1. tetragonal Cd2ZnSe3 [I-4m2, #119]: Stillinger-Weber (force field) atomic volume 26 Å^3/atom
2. wurtzite BP [P63mc], +2% uniaxial strain along [0001]: RPBE atomic volume 12 Å^3/atom [measured: unstrained BP (F-43m): volume = 11.68 Å³/atom (diffraction)]
3. monoclinic Ga2S3 [Cc, #9]: GGA-PBE atomic volume 23 Å^3/atom [measured: volume = 21.34 Å³/atom (294 K, diffraction)]
4. TaN [P-62m]: r²SCAN atomic volume 11 Å^3/atom [measured: volume = 11.34 Å³/atom (diffraction)]
5. CuAu-type LiBi: GGA-PBEsol atomic volume 23 Å^3/atom
6. cubic W7Nb [Pm-3, #200]: GGA-PBEsol atomic volume 16 Å^3/atom
7. cubic Li3Au [Fm-3m, #225]: PET-OMAD-S (machine-learned potential) atomic volume 15 Å^3/atom [measured: volume = 15.64 Å³/atom (diffraction)]
8. α-KHF2 [I4/mcm, #140], pressure: 16 GPa: PET-OMAD-S (machine-learned potential) atomic volume 10 Å^3/atom [measured: KHF2 (I4/mcm) at ambient pressure: volume = 13.68 Å³/atom (diffraction)]
9. rhombohedral MgTiSe3 [R-3, #148]: PET-OMAD-S (machine-learned potential) atomic volume 22 Å^3/atom
10. GaAl2N3 [I-4m2]: GGA-PBEsol atomic volume 11 Å^3/atom
11. hexagonal GaN: GGA-PBE atomic volume 12 Å^3/atom [measured: volume = 11.52 Å³/atom (diffraction)]
12. zinc-blende InP [F-43m, #216], [001] axis strained uniaxially by -1.5%: Vashishta (force field) atomic volume 25 Å^3/atom [measured: unstrained InP (F-43m): volume = 25.03 Å³/atom (diffraction)]